Computed values

formula, space group, case, theory, remark, result, measured
strontium bismuth iron oxide Sr2BiFeO6, No. 14, -, r²SCANh, -, theoretical least direct gap 1.82 eV; density 6.80 g/cm³, -
Zr2La3SbSe2, No. 123, -, PBE, -, volume 27.5 Å³ per atom, -
TlTh2Te6, Immm, -, r²SCAN+rVV10, -, energy of formation -1.09 eV per atom, -
intermetallic LaMn2Ni4, No. 194, -, r2SCAN, -, volume 14.8 Å³ per atom, -
intermetallic Co2ReSn, No. 225, -, r2SCAN, -, density 12.48 g/cm³; energy above competing phases 285 meV/atom; cohesive energy 4.78 eV/atom; states at Fermi level 0.28 per eV per atom, -
cesium gold antimonide CsAu3Sb2, No. 166, -, r2SCAN, -, energy of formation -0.24 eV per atom, -
potassium iridium zinc phosphide K2Ir3ZnP4, No. 21, spin-paired calculation, r2SCAN, -, density 6.90 g/cm³; cohesive energy 4.35 eV/atom; states at Fermi level 0.41 per eV per atom, -
GaRuCl7, P-1, -, r²SCAN+rVV10, -, density 3.21 g/cm³; energy above competing phases 21 meV/atom; cohesive energy 3.13 eV/atom, -
calcium iron selenide CaFe2Se4, No. 125, -, r2SCAN, -, net moment 0.00 μB per atom, -
intermetallic TiNbMo, No. 31, -, r2SCAN, -, energy of formation -0.06 eV per atom, -
OsAsTe, No. 4, -, r2SCAN, -, net moment 0.00 μB per atom, -
scandium nickel copper silicide Sc2Ni2CuSi5, No. 72, -, r2SCAN, -, theoretical band gap 0.00 eV, -
CdI2-type MgI2, P-3m1, -, r²SCAN+rVV10, -, exfoliation energy 11.7 meV/Å², -
Bi2OCl2F2, No. 2, (001) surface plane, r²SCAN+rVV10, -, surface energy 0.21 J/m², -
IrF5, Cmc21, -, r2SCAN, -, energy of formation -1.60 eV per atom, -
inverse Heusler GaCoFe2, -, -, PBE, -, volume 11.8 Å³ per atom, GaCoFe2 (Fm-3m): volume 11.99 Å³/atom (diffraction)
lead selenite, No. 76, -, r2SCAN, -, energy of formation -1.10 eV per atom, PbSeO3 (P21/m): formation enthalpy -127.3 kcal/mol (298 K)
CaCuAs, P63/mmc, -, HSE06, -, theoretical band gap 0.64 eV, -
ZnPt2RhO6, Cmmm, -, r2SCAN, -, energy of formation -0.86 eV per atom, -
tetragonal sodium thiophosphate, No. 114, -, HSE06, -, theoretical least direct gap 3.33 eV, "band gap 4.05 eV (powder, UV-vis diffuse reflectance)"
intermetallic Mn2Os, No. 62, -, r2SCAN, -, net moment 0.00 μB per atom, -
K2TeSe3, P-3, -, r²SCAN+rVV10, the crystal is unstable, energy given off on taking up O2 4.27 eV per molecule, -
lead copper oxide PbCu2O2, No. 15, neutral Cu vacancy, r2SCAN, -, change of the net moment by a vacancy 0.00 μB, -
strontium rhodium silicide SrRh2Si2, No. 139, spin-paired calculation, r2SCAN, -, energy of formation -0.98 eV per atom, -
potassium iron oxide K13Fe4O17, No. 1, -, r²SCAN+U, -, volume 18.2 Å³ per atom, -
zircon-type hafnium orthosilicate, -, -, DD-r²SCANH with spin-orbit coupling, -, theoretical band gap 8.69 eV, HfSiO4 (amorphous): band gap 6.0 eV
thorium diselenide, No. 62, -, r²SCAN+rVV10, -, volume 25.4 Å³ per atom, volume 25.41 Å³/atom (diffraction)
Bi2AcO4I, No. 59, -, r²SCAN+rVV10, -, density 8.52 g/cm³; cohesive energy 4.71 eV/atom, -
thallium cadmium iodide Tl4CdI6, No. 128, -, r²SCAN+rVV10, -, density 6.99 g/cm³; energy above competing phases -13 meV/atom; cohesive energy 2.51 eV/atom, -
aluminum metaborate, No. 1, -, r2SCAN, -, energy of formation -2.67 eV per atom, -
silver tetrachlorogallate, No. 63, -, HSE06, -, theoretical band gap 3.83 eV, -
KVO2F, Pmm2, -, r2SCAN, -, energy of formation -2.69 eV per atom, -